{"formula": "TaWS2Se2", "sg": "#156", "xc": "LDA", "remark": "doubtful: the average over energy may be far from the value at the Fermi level itself, and can even change the other way", "density of states within about 0.4 eV of the Fermi level [states/eV per atom]": 0.355}
{"formula": "La2RhIn8", "sg": "#123", "xc": "AM05", "density of states within about 0.4 eV of the Fermi level [states/eV per atom]": 0.433}
{"formula": "WHfIr2O8", "sg": "#47", "case": "in the WRuIr2O8 lattice", "xc": "TPSS", "density of states within about 0.4 eV of the Fermi level [states/eV per atom]": 0.388}
{"formula": "W4SeTe7", "sg": "#6", "case": "+3% biaxial strain parallel to (001)", "xc": "PBE+D3(BJ)", "density of states within about 0.4 eV of the Fermi level [states/eV per atom]": 0.326, "energy relative to the unstrained cell [meV/atom]": 22.05, "mean in-plane stress, positive in tension [GPa]": 4.798}
{"formula": "Y4Al4Ge3Si", "sg": "Amm2", "case": "+1% biaxial strain in the (001) plane", "xc": "PBE", "density of states within about 0.4 eV of the Fermi level [states/eV per atom]": 0.308}
{"formula": "Pt6CoNiSi8", "sg": "Cm", "case": "+3% biaxial strain in the (001) plane", "xc": "PBEsol", "density of states within about 0.4 eV of the Fermi level [states/eV per atom]": 0.297, "mean in-plane stress, positive in tension [GPa]": 8.656}
{"formula": "RuMo3Si8", "sg": "#65", "case": "under uniaxial strain of -2% in the [010] direction", "xc": "r2SCAN", "density of states within about 0.4 eV of the Fermi level [states/eV per atom]": 0.274}
{"formula": "Al4N3As", "sg": "#156", "xc": "PBE+D3(BJ)", "remark": "doubtful: the cells may differ in a second way, such as a distortion that only some of them made, so their differences needn't come from the stated change", "density of states within about 0.4 eV of the Fermi level [states/eV per atom]": 0.164}
{"formula": "NbSeS", "sg": "#187", "xc": "rev-vdW-DF2", "remark": "doubtful", "density of states within about 0.4 eV of the Fermi level [states/eV per atom]": 0.707}
{"formula": "TiTaWVC2", "sg": "#6", "xc": "PBE", "density of states within about 0.4 eV of the Fermi level [states/eV per atom]": 0.477}
{"formula": "WGe2SiO8", "sg": "Cmm2", "xc": "PBEsol", "density of states within about 0.4 eV of the Fermi level [states/eV per atom]": 0.237}
{"formula": "thiospinel Co3S4", "xc": "RPBE", "density of states within about 0.4 eV of the Fermi level [states/eV per atom]": 0.731}
{"formula": "Ni8Ge3Si", "sg": "#25", "case": "under uniaxial strain of -0.75% in the [010] direction", "xc": "LDA", "density of states within about 0.4 eV of the Fermi level [states/eV per atom]": 0.558}
{"formula": "MoVSn2Se8", "sg": "#10", "xc": "PBE", "density of states within about 0.4 eV of the Fermi level [states/eV per atom]": 0.580}
{"formula": "HgMn", "sg": "#123", "case": "in the PtMn lattice", "xc": "revPBE", "density of states within about 0.4 eV of the Fermi level [states/eV per atom]": 0.708, "largest spin moment on one atom [μB]": 3.066, "experimental value": "unstrained HgMn (Pm-3m): ordered moment = 3.9 μB (for Mn, neutron diffraction)"}
{"formula": "Zr4Nb2C3N3", "sg": "P3m1", "xc": "revPBE", "density of states within about 0.4 eV of the Fermi level [states/eV per atom]": 0.301}
{"formula": "Hf3Zr3Al6C10", "sg": "#156", "case": "10 GPa", "xc": "PW91", "density of states within about 0.4 eV of the Fermi level [states/eV per atom]": 0.087}
{"formula": "NbC", "sg": "#186", "case": "10 GPa", "xc": "PBEsol", "density of states within about 0.4 eV of the Fermi level [states/eV per atom]": 0.491, "enthalpy relative to the zinc blende structure [meV/atom]": -150.2}
{"formula": "ThCoSn4", "sg": "#63", "case": "in the ThCoGa4 lattice", "xc": "PBEsol", "density of states within about 0.4 eV of the Fermi level [states/eV per atom]": 0.495}
{"formula": "MnGa4", "sg": "#229", "xc": "PBE", "density of states within about 0.4 eV of the Fermi level [states/eV per atom]": 0.337, "largest spin moment on one atom [μB]": 1.109, "experimental value": "ordered moment = 0.8 μB (cubic PtHg4 type, for Mn, 1.5 K, neutron powder diffraction)"}
{"formula": "Zr2CuSe4", "sg": "#227", "case": "-0.5% biaxial strain parallel to (110)", "xc": "PBEsol", "density of states within about 0.4 eV of the Fermi level [states/eV per atom]": 0.375, "energy relative to the unstrained cell [meV/atom]": 0.392, "mean in-plane stress, positive in tension [GPa]": -0.526}
{"formula": "Nb5Si3", "sg": "#140", "xc": "WC", "density of states within about 0.4 eV of the Fermi level [states/eV per atom]": 0.421}
{"formula": "TaNbCN", "sg": "#174", "case": "under uniaxial strain of -1% in the [0001] direction", "xc": "r2SCAN", "density of states within about 0.4 eV of the Fermi level [states/eV per atom]": 0.346}
{"formula": "RuCoIrTiSi8", "sg": "#25", "case": "in the RuCoIrNiSi8 lattice", "xc": "RPBE", "density of states within about 0.4 eV of the Fermi level [states/eV per atom]": 0.395}